Computed values

| Compound | Space group | Case | expt. | Method | Volume per atom [Å³ per atom] |
|---|---|---|---|---|---|
| CaTaO2N (calcium tantalum oxynitride) | Pmc2_1, #26 | - | - | DFT (PBE) | 12.5 |
| LiLa4AuO8 | Cmmm | - | volume = 14.80 Å³/atom (diffraction) | r2SCAN meta-GGA | 14.8 |
| monoclinic RbTaO3 | C2/m | - | volume = 16.53 Å³/atom (diffraction) | r2SCAN meta-GGA | 16.7 |
| Be3As2 (beryllium arsenide) | I-42d, #122 | - | - | r2SCAN meta-GGA | 14.8 |
| NbNiB2 | Pnma | no spin | - | r2SCAN meta-GGA | 9.6 |
| Cs2NaS4Ta | Cmc2_1, #36 | - | - | r2SCAN meta-GGA | 35.0 |
| Os3ReY2 | P6_3/mmc, #194 | spin polarization neglected | - | DFT (PBE) | 18.3 |
| Ca2Hg3Tl3 | Im-3m, #229 | - | - | r2SCAN meta-GGA | 26.3 |
| Ni2P2U | I4/mmm, #139 | - | - | DFT (PBE) | 14.2 |
| AsLiMn2O6 | R3, #146 | - | - | r2SCAN+U | 10.0 |
| As2La7Se6 | Fm-3m, #225 | - | - | r2SCAN meta-GGA | 30.7 |
| Gd3MgRu2 | P4/mmm, #123 | - | - | r2SCAN meta-GGA | 23.1 |